Simulation summary

Q: What does r2SCAN+rVV10 give for the Sc₂WBiO₈ (010) surface (Cmmm) (10.3 Å thick)?
A: The density of electronic states g(E) within roughly 0.2 eV on either side of the Fermi level is 0.115 states/eV per atom.

Q: What does MVS give for a 2D slab of rhombohedral chromium(III) iodide (1-layer)?
A: The calculated E_gap is 1.22 eV.
Experiment gives CrI3 (R-3) an optical gap of 1.51 eV (film, 2 layers, 10 K, transmission absorption spectroscopy).

Q: What does SOGGA give for the Au₃Ag₂In₂ (100) surface (C2/m) (9.2 Å thick)?
A: The workfunction is 4.51 eV.

Q: What does DFT (PBEsol) give for the Cd₃Zn₂SeTe₄ (010) surface (Imm2) (8.8 Å thick)?
A: The electron affinity is 3.95 eV.

Task: estimate the rVV10 result for a 2D slab of PtSSe (R3̄m) (2 layers thick).
Answer: ionisation energy 6.25 eV

Task: estimate the vdW-DF-cx result for Rh₂CuAl₃ (P4/mmm).
Answer: density of electronic states g(E) within roughly 0.2 eV on either side of the Fermi level 0.232 states/eV per atom

Q: What does r2SCAN meta-GGA give for Nb₄Mo₃WB₄ (Cm)?
A: The ΔH_f is -0.56 eV atom⁻¹.

Task: estimate the PET-OMat-S (machine-learned potential) result for MgLa₂N₂ (I4/mmm).
Answer: lowest zone-center optical phonon frequency (negative if imaginary) 93.39 cm⁻¹

Task: estimate the DFT-LDA result for Ru₂Ge₃ (I4/mmm).
Answer: magnetization M 0.12 μB per atom

Task: estimate the HSE06 hybrid DFT result for Bi-site Pb (PbBi) in RhBiS (P2₁3) (site fraction 1/8) (remark: doubtful: it includes the strain energy of another functional's geometry).
Answer: substitution energy E_sub 0.81 eV

Task: estimate the PET-MAD-S 1.6+D3(BJ) (machine-learned potential) result for a 2D slab of W₂Mo₃S₂Se₈ (Cm) (2 layers thick).
Answer: cleavage energy E_cl 0.49 J/m2

Task: estimate the HSE06 hybrid DFT result for the Mg₂ZnO₃ (010) surface (Cmmm) (6.4 Å thick).
Answer: average nearest-neighbor distance ⟨d_NN⟩ 2.103 angstrom, slab thickness between the outermost nuclei 4.250 angstrom and shortest nearest-neighbor distance 2.082 angstrom